Computed values

The (100) surface of Pb4SnSSe4 (C2/m) (12.3 Å film) was studied in DFT-LDA (remark: doubtful: it includes the strain energy of another functional's geometry), where its surface formation energy equals 0.50 J/m2.
monoclinic Pt2K4TeSe3 (Cm, no. 8) was studied in HSE06 hybrid DFT, where its average nearest-neighbor distance around Te (CN = 2) equals 2.613 Å and its average nearest-neighbor distance around Se (CN = 2) equals 2.493 Å.
The (100) surface of MgTaRh2 (I4/mmm) (4.2 Å film) was studied in r2SCAN meta-GGA, where its surface formation energy equals 1.87 J/m2.
A neutral O vacancy (site 2 of 3) in triclinic Nb2SnBaO8 (P-1, no. 2) (cell size N_atoms = 36) was studied in HSE06 hybrid DFT, where its calculated largest E_g near the Fermi energy equals 3.438 eV and its calculated energy of the lowest unoccupied state relative to the highest occupied state equals 2.219 eV.
A (100) slab of tetragonal LiFrPo (P4/nmm, no. 129) (film thickness 7.7 Å) was studied in r2SCAN meta-GGA, where its ionization potential equals 3.91 eV.
Within r2SCAN meta-GGA, a (10-11) slab of rhombohedral Zr2Sc3N4 (R-3m, no. 166) (film thickness 5.5 Å) is found to have a surface formation energy of 2.56 J/m2.
orthorhombic CdSiSbAs (I2_12_12_1, no. 24) was studied in HSE06 hybrid DFT, where its calculated electronic band gap equals 0.89 eV.
Within r2SCAN meta-GGA, TiNiAl5 (Cm) is found to have a lattice constant a of 4.929 Å, a cell parameter along the b axis of 2.845 Å, a lattice parameter c of 15.18 Å, a volumetric mass density of 3.789 g/cm3, an average nearest-neighbor distance ⟨d_NN⟩ of 2.653 Å and an average nearest-neighbor distance around Ni (CN = 6) of 2.456 Å.
A neutral Mo vacancy in cubic MoSrF6 (Fm-3m, no. 225) (cell size N_atoms = 32) was studied in DFT (PBEsol) (remark: doubtful: the average over energy may be far from the value at the Fermi level itself, and can even change the other way), where its N(E) within ~0.4 eV of E_F equals 0.508 states/eV per atom.
Within DFT (PBEsol), a (010) slab of monoclinic BaCs2I4 (C2/m, no. 12) (film thickness 10.2 Å) is found to have an ionization potential of 5.54 eV.
Within DFT (PBEsol), hexagonal InAg2 (P-62m, no. 189) (remark: doubtful: the k-mesh, or the interpolation on it, may be too coarse) is found to have a N(E) within ~0.4 eV of E_F of 0.272 states/eV per atom.
Within HSE06 hybrid DFT, a neutral As vacancy (next to 4 Al) in InAl5N4As2 (R3) (48-atom cell) is found to have a calculated largest E_g near the Fermi energy of 1.444 eV and a calculated energy of the lowest unoccupied state relative to the highest occupied state of 0.000 eV.
BaAuSn (P-6m2) was studied in DFT (PBEsol), where its average volume per atom equals 29.4 Å3/atom.
The (100) surface of SnO2 (Pnma) (9.2 Å film) was studied in HSE06 hybrid DFT, where its calculated lowest direct bandgap equals 2.288 eV. Measurements on bulk SnO2 (rutile, P42/mnm) find a band gap of 3.7 eV.
Within r2SCAN+SOC, a (10-11) slab of rhombohedral InAu2Mg4 (R-3m, no. 166) (film thickness 7.9 Å) (remark: doubtful: it includes the strain energy of another functional's geometry) is found to have a surface formation energy of 0.82 J/m2.
Within PBEsol+DMFT, Hf6NiTe2 (P31m) is found to have a maximum PM-phase persistent d-shell moment of 0.054 μB and a max. d-shell μ_inst of 1.073 μB.
Within HSE06 hybrid DFT, monoclinic ordered In0.4Ga0.6P (C2, no. 5) is found to have a calculated largest E_g near the Fermi energy of 2.118 eV and a calculated energy of the lowest unoccupied state relative to the highest occupied state of 2.118 eV. Measurements on In0.4Ga0.6P (alloy, F-43m) find a band gap of 1.85 eV (approximate, 30-35 nm film made by In ion implantation into GaP(111) and annealing).
Within r2SCAN meta-GGA, kotulskite (palladium monotelluride) (P6_3/mmc, no. 194) is found to have a lattice constant a of 4.182 Å and a lattice parameter c of 5.740 Å. In the lab, it shows a = 4.14 Å (NiAs type).
Ge substituting for As in trigonal Bi4As2Se3 (P-3m1, no. 164) (1 in every 8 substituted) was studied in r2SCAN+D3(BJ), where its lattice constant a equals 4.153 Å, its lattice parameter c equals 16.61 Å, its average distance from the dopant site to its 6 nearest neighbors equals 2.940 Å and its per-atom volume change ΔV/V_0 equals -1.136 %.
Within HISS+SOC, rhombohedral Al4CuIr2 (R-3m, no. 166) is found to have a N(E) within ~0.2 eV of E_F of 0.168 states/eV per atom.
Within r2SCAN+rVV10, SnC2O4 (C2/c) is found to have a lattice constant a of 10.26 Å, a cell parameter along the b axis of 5.427 Å and a lattice parameter c of 8.162 Å. In the lab, SnC2O4 (C2/c) shows a = 10.35, b = 5.49, c = 8.21 Å (powder X-ray diffraction, on the paper's own axes).
Within DFT (PBEsol), In substituting for Mg in Mg4LaY (F-43m) (1 in 32) is found to have a N(E) within ~0.4 eV of E_F of 1.038 states/eV per atom.
Within r2SCAN meta-GGA, a neutral La vacancy in orthorhombic Sc2YLaO6 (Pmn2_1, no. 31) (cell size N_atoms = 40) is found to have a net spin magnetisation per cell of 3 μB and a highest spin moment of any atom of 0.665 μB.
A neutral S vacancy (site 3 of 4) in Cd4ZnS4Te (Imm2) (30-atom cell, from the pure elements) was studied in DFT (PBEsol), where its defect formation energy equals 2.90 eV.
Within DFT (PBEsol), Al substituting for Co in alpha′-FeCo (1 in every 16 substituted) (remark: doubtful) is found to have a N(E) within ~0.4 eV of E_F of 0.862 states/eV per atom.
A (11-20) slab of rhombohedral HgK2Cs2Sb2 (R-3m, no. 166) (film thickness 12.2 Å) was studied in DFT-LDA (remark: doubtful: it includes the strain energy of another functional's geometry), where its surface formation energy equals 0.29 J/m2.
The (11-20) surface of MnFe2Co (P-6m2) (6.1 Å film) was studied in vdW-DF-C09 (remark: doubtful), where its work function φ equals 3.97 eV.
tetragonal Ag3Zr2 (I4/mmm, no. 139) was studied in HSE03, where its N(E) within ~0.2 eV of E_F equals 0.448 states/eV per atom.
Within r2SCAN meta-GGA, AgAl (Fmm2) is found to have a N(E) within ~0.4 eV of E_F of 0.339 states/eV per atom.
Within HSE06 hybrid DFT, a neutral Ni-on-Si antisite in BeNi2Si (P4/mmm) (32-atom cell, from the pure elements) (remark: doubtful: it includes the strain energy of another functional's geometry) is found to have a defect formation energy of 0.50 eV.
Within OFR2, NbCrMo (Imma) is found to have a N(E) within ~0.4 eV of E_F of 1.102 states/eV per atom and an energy relative to the composition-weighted average of NbCr2 and NbMo2 in their Fd-3m forms of 30.97 meV atom⁻¹.
InGa4P2As3 (I-4m2) was studied in DFT (PBEsol), where its polycrystalline shear wave velocity equals 2.908 km/s and its elastic Debye temperature θ_D equals 339.8 K.